* Bi₂TeO₆ (Cmce), at 3 GPa: DD-r2SCANH calculated direct band gap 3.307 eV, median energy of optical excitations 8.862 eV
* MnCoP (P6̄2m): optB88-vdW density of states within about 0.2 eV of the Fermi energy 0.622 states/eV per atom, spin polarization near the Fermi level -29.72 %, maximum atom-resolved spin moment 2.709 Bohr magnetons
* Cs₂NiBrCl₅ (I4mm): HSE06 calculated electronic band gap 1.74 eV
* C₅H₅FAtN (P2₁/m): HSE06+D3 calculated direct band gap 2.742 eV
* LaZr (Pm3̄m), lattice parameters set to LaIn values: HSE06 density of states within about 0.2 eV of the Fermi energy 1.083 states/eV per atom, ⟨v_F⟩ 3.302 10⁵ m/s
* C₁₂H₃₀I₄N₂ (C2/m), at 6 GPa: r2SCAN+D3(BJ)-ATM (remark: without LO-TO splitting) highest Γ-point phonon frequency 3211 cm^-1; vs observed: C12H30I4N2 (C2/m) at ambient pressure: highest zone-centre phonon = 3011 cm⁻¹ (ATR infrared)
* Ta2AgO6 (P-1): PBEsol (remark: doubtful: a missing or small moment may come from starting with too little spin, or none) R(589 nm) 17.48 %, refractive index at a wavelength of 589 nm 2.357, extinction coefficient k at 589 nm 0.395
* CsPbCO₃H (P6̄m2), at 3 GPa: GLLB-SC (remark: doubtful) average electron effective mass 0.24 m_e
* palladium disulfide (Pnnm): r2SCAN distance from S to its farthest first-shell neighbor 2.023 Å
* SrLaAgSe₃ (C2/m), (010)-plane biaxial strain: +1.5%, cell clamped out of plane: HSEsol calculated electronic band gap 1.71 eV
* Ni2InBi (P4mm): PBEsol average volume per atom 17.3 Å^3/atom
* Cs2Ag2HfSe4 (C222): PBEsol (remark: doubtful) m_h* (harmonic average over directions) 0.769 m_e